First-principles data

Q: What does WC give for In2Al4As5Sb (P3m1) (remark: doubtful: it includes the strain energy of another functional's geometry)?
A: The formation energy is -0.3 eV atom⁻¹.

Task: estimate the PBEsol result for TiFe2Sn (P4/mmm, tetragonal).
Answer: polycrystalline shear modulus in the Voigt-Reuss-Hill approximation 111.5 GPa, isotropic Young's modulus in the Voigt–Reuss–Hill (VRH) scheme 282.3 GPa, elastic stiffness constant C11 336.7 GPa, elastic stiffness constant C12 127.7 GPa, elastic stiffness constant C13 138.5 GPa and elastic stiffness constant C33 323.9 GPa

Q: What does r2SCAN give for GdAg2In (Pm-3m, cubic)?
A: The density of electronic states g(E) within roughly 0.4 eV on either side of the Fermi level is 0.524 states/eV per atom, the spin polarization near the Fermi level is 26.66 % and the largest atomic spin magnetic moment is 7.104 Bohr magnetons.

Task: estimate the HSE06 result for wurtzite ZnSe (P63mc) (-1.5% uniaxial strain along [11-20]).
Answer: effective mass of electrons 0.13 mₑ
Measurements on unstrained ZnSe (F-43m) find an electron mass of 0.13 m_e.